DFT results

| Compound | Space group | System | experiment | Theory | Remark | Ionization potential [eV] |
|---|---|---|---|---|---|---|
| Hf2Zr2Te3Se3S2 | - | 2D slab | - | HSE06@PBE | - | 5.34 |
| In2ICl | - | 2D slab | - | vdW-DF-cx | - | 4.92 |
| BC2N | P2221 | (110) surface, 5.1 Å film | - | MS2 | - | 5.78 |
| PbSnS2 (010) | Amm2 | 8.2-Å-thick slab | - | DFT-r2SCAN | - | 5.39 |
| MgTe (magnesium telluride) | - | (10-10) slab, thickness ~7 Å, S replacing the outermost Te atoms | - | DFT-r2SCAN | - | 5.62 |
| huebnerite manganese tungstate (001) | - | 7.5-Å-thick slab | - | PBE+U | - | 6.05 |
| GeSi2N4 (010) | P2_1/m | 4.4-Å-thick slab | - | PBE+D3 | - | 5.91 |
| Ge5C (11-20) | P3m1 | 7.5-Å-thick slab | - | DFT-r2SCAN | - | 4.70 |
| In3Al2GaN6 (010) | Cm | 10.0-Å-thick slab | - | DFT-PBEsol | - | 5.24 |
| InGaZnO4 (IGZO) | R3m | (11-20)-oriented surface, 4.9-Å-thick slab | - | r²SCAN+D3(BJ) | doubtful: the cells may differ in a second way, such as a distortion that only some of them made, so their differences needn't come from the stated change | 5.93 |
| rock-salt strontium telluride (110) | Fm-3m | 7.0-Å-thick slab | - | DFT-PBEsol | - | 3.80 |
| baddeleyite-type titanium dioxide (001) | - | 12.3-Å-thick slab | TiO2 (P42/mnm): ionisation energy 7.57 eV (single crystal, (001) face, UPS work function plus XPS valence-band edge) | DFT-r2SCAN | - | 7.97 |
| monoclinic HfO2 | P21/c | (001) surface, 10.5 Å film | - | DFT-PBEsol | doubtful: a label or description may not fit the structure that was computed | 7.23 |
| monoclinic InGaO3 (100) | C2/m | 19.1-Å-thick slab | - | DFT-PBEsol | - | 6.71 |
| AlSb (aluminum antimonide) | - | (110)-oriented surface, 17.6-Å-thick slab | ionisation energy 5.22 eV ((110) face) | PBEsol+D3(BJ) | - | 4.83 |
| InSe (indium monoselenide) | R3m | 2D slab, 2 monolayers | - | HSE06@PBE | - | 6.02 |
| LiNbO3 (lithium niobate) | - | (0001) slab, thickness ~9 Å, K replacing the outermost Li atoms | - | PW91 | - | 2.75 |
| Ga2PSb | - | (11-20) slab, thickness ~8 Å, As replacing the outermost Sb atoms | - | DFT-PBEsol | - | 5.15 |
| PbTe (lead telluride) | Fm-3m | (110)-oriented surface, 13.5-Å-thick slab | PbTe (Fm-3m): ionisation energy 5 eV (sum of gap and electron affinity) | r²SCAN+rVV10 | - | 4.91 |
| GeP (germanium phosphide) | C2/m | 2D slab, 2 monolayers | - | DFT-PBEsol | - | 4.92 |
| 2H-lead(II) iodide | - | 2D slab, 2 monolayers | - | DFT (LDA) | - | 6.50 |
| Al5PAs4 | I-4m2 | (100) surface, 8.0 Å film | - | DFT (LDA) | - | 5.46 |
| In2Si2O7 | C2/m | (110) surface, 15.6 Å film | - | DFT-PBEsol | - | 7.31 |
| BiSbSeTe2 | Pm | 2D slab, thickness 1 layer | - | DFT-HSE06 | doubtful | 5.41 |